When Ag2GeMoN4 (I-4) (on the lattice of Na2GeMoN4) is calculated with DFT-HSE06, the lowest zone-center optical phonon frequency (negative if imaginary) is 53.19 cm^-1. When YSc2S3 (P-3m1) is calculated with DFT-HSE06 (remark: without LO-TO splitting), the highest phonon wavenumber at q = 0 (without LO–TO splitting) is 321 cm^-1. When Cu3AsS4 (P-43m) is calculated with HSE12, the mean atomic volume is 18.4 Å^3/atom. Experimentally, Cu3AsS4 (Pmn21) has a volume of 18.46 Å³/atom (diffraction). We ran rVV10 on Zr2TiS2Se4 (P-3m1) and found that its formation energy from the elements is -1.31 eV/atom. We ran vdW-DF-cx on MgO (Fm-3m) (+2.4% biaxial strain in the (110) plane) and found that its computed lowest direct band-gap energy E_dir is 3.984 eV. Experimentally, unstrained MgO (rock salt, Fm-3m) has a band gap of 7.7 eV. When intermetallic PdCu2 (Fd-3m, no. 227) is calculated with LDA+SOC, the computed band-gap energy is 0.00 eV. We ran DFT-PBEsol on ordered Ga0.75Al0.25P0.25As0.75 (Amm2, no. 38) and found that its computed lowest direct band-gap energy E_dir is 0.873 eV. We ran DFT-HSE06 on strontium zinc germanide (Sr2ZnGe3) (Cm, no. 8) and found that its mean density of states in a window of roughly ±0.2 eV centred on EF is 0.143 states/eV per atom. When CdSeTe2Zn2 (P2, no. 3) (ε_[010] = -1.2%, uniaxial) is calculated with DFT-HSE06 (remark: without LO-TO splitting), the highest phonon wavenumber at q = 0 (without LO–TO splitting) is 198 cm^-1. When C2SiTi (P-4m2, no. 115) (ε_[001] = -2%, uniaxial) is calculated with HSE12s, the computed band-gap energy is 1.08 eV. When ordered Hg0.25Zn0.75Te0.25S0.75 (Cm, no. 8) is calculated with DFT-PBEsol, the computed band-gap energy is 0.27 eV. We ran DFT-HSE06 on NaSbSe2 (R-3m, no. 166) and found that its computed band-gap energy is 1.18 eV. In experiments on NaSbSe2 (Fm-3m), the band gap is 1.3 eV (298 K, approximate). When scandium gallium silicide (Sc3Ga4Si2) (P-62m, no. 189) is calculated with DFT-PBEsol, the formation energy from the elements is -0.58 eV/atom. We ran DFT-PBEsol on In5NP3As (Imm2) (-3% uniaxial strain along [100]) and found that its elastic strain energy is 6.158 meV/atom and its stress along the uniaxial loading direction (positive for tension) is -2.802 GPa. We ran HSE06+D3(BJ) on SnPdTe3S (Cm) (remark: doubtful) and found that its formation energy from the elements is -0.23 eV/atom. We ran DFT-r2SCAN on potassium sodium nitride (KNa2N9) (C2/m, no. 12) and found that its formation energy from the elements is -0.14 eV/atom. We ran DFT (LDA) on AsAuGe (R3m, no. 160) (constrained to the AuSiAs lattice) and found that its computed band-gap energy is 0.18 eV. We ran SCAN+rVV10 on OPScZn (R-3m, no. 166) and found that its computed band-gap energy is 0.77 eV. We ran PBEsol+D4 on FHNa (C2/m, no. 12) and found that its lowest zone-center optical phonon frequency (negative if imaginary) is 102.8 cm^-1, its ε∞ (isotropic average) is 1.815 and its n∞ (orientational average) is 1.347. We ran HISS on Ta2SnVS8 (Pmm2) and found that its maximum spin magnetic moment on a single atom is 1.808 μ_B. We ran MACE-MPA-0 (machine-learned potential) on RbSe4TeTl (Cm, no. 8) and found that its lowest zone-center optical phonon frequency (negative if imaginary) is 26.53 cm^-1. When strontium oxide (SrO) (P4/nmm, no. 129) is calculated with rVV10, the mean atomic volume is 17.2 Å^3/atom. Experimentally, SrO (Fm-3m) has a volume of 17.19 Å³/atom (298 K, diffraction). When AgCu2In (Ama2) is calculated with DFT-PBEsol, the formation energy from the elements is 0.03 eV/atom. We ran TASK on In2MgSSeTe2 (P1, no. 1) and found that its conduction-band effective mass is 0.31 m₀.